DFT-PBEsol run on Ba1 Ca3 O1 (#221) finished: volume per atom = 29.3 Å^3/atom
DFT-PBE run on Ca2 Pb3 Sb2 Sn1 (#115) finished: volume per atom = 29.2 Å^3/atom
DFT-r2SCAN run on hcp cadmium (remark: doubtful: it relaxed to a cell whose proportions differ from the given one's by over 8%) finished: volume per atom = 21.9 Å^3/atom [lab value: volume = 21.59 Å³/atom (diffraction)]
PET-OMat-S (machine-learned potential) run on As2Te (Cmce), at 6 GPa finished: volume per atom = 22.6 Å^3/atom
DFT (LDA) run on Ba1 Hf2 O6 Pb1 (#123), at 5 GPa finished: volume per atom = 13.5 Å^3/atom
MACE-MPA-0 (machine-learned potential) run on Li1 Na1 Nb1 O6 Ta1 (#146) finished: volume per atom = 11.8 Å^3/atom
DFT-PBEsol run on HfZrMo4N6 (P312), -0.5% biaxial strain in the (0001) plane finished: volume per atom = 10.3 Å^3/atom
rev-vdW-DF2 run on Ge2Au2Te5 (P-3m1) finished: volume per atom = 25.7 Å^3/atom